Calculated properties

Calculations on ZrCoPtZn [F-43m] (on the lattice of ZrCoNiZn) with PBEsol+DMFT yield a calculated band gap of 0.0 eV.
Calculations on HgGeS [#156] with r2SCAN+rVV10 yield a cell volume per atom of 25 Å³/atom.
Calculations on CdAl4P4Se [R3m] with GGA-PBEsol yield a cell volume per atom of 22 Å³/atom.
With PET-OMat-S (machine-learned potential), we obtain for LaGaTeSe [#26] a cell volume per atom of 27 Å³/atom.
With HSE, we obtain for YNi [#11] (remark: doubtful: it relaxed to a cell whose proportions differ from the given one's by over 8%) an electronic density of states near the Fermi level (within about 0.4 eV) of 0.568 states/eV per atom and a Γ-point frequency of the computational cell's topmost phonon branch of 177.1 cm^-1.
Calculations on Sn5Se7 [C2/m] with HISS (remark: doubtful) yield a calculated Eg (direct) of 0.459 eV.
Calculations on Ga3AlN3P [#156] with HSE yield an electronic density of states near the Fermi level (within about 0.2 eV) of 0.030 states/eV per atom.
Calculations on L12 CrNi3 [Pm-3m] with GGA-PBEsol yield a net spin moment of 0.5 μB per atom.
Calculations on MnAu5 [#189] (+2.25% shear deformation between [0001] and [1-100]) with r2SCAN+rVV10 yield an electronic density of states near the Fermi level (within about 0.2 eV) of 0.335 states/eV per atom, a spin polarization near the Fermi level of -20.04 %, a maximum local spin moment of 4.402 μB, an energy difference ΔE with respect to the unstrained lattice of 0.721 meV atom⁻¹ and a τ_shear of 0.635 GPa.
Calculations on CaCAs2 [#166] with r²SCAN yield a cell volume per atom of 30 Å³/atom.
Calculations on AsSeBr [#186] with rev-vdW-DF2 yield a cell volume per atom of 26 Å³/atom.
Calculations on rhombohedral Sb2Te3 [R-3m] (+2.4% shear strain between [1-100] and [11-20]) with rVV10 (remark: without LO-TO splitting) yield an ω_max(Γ) of 155 cm^-1. Experiment gives unstrained Sb2Te3 (rhombohedral, R-3m) a highest zone-centre phonon of 165 cm⁻¹ (Raman spectroscopy).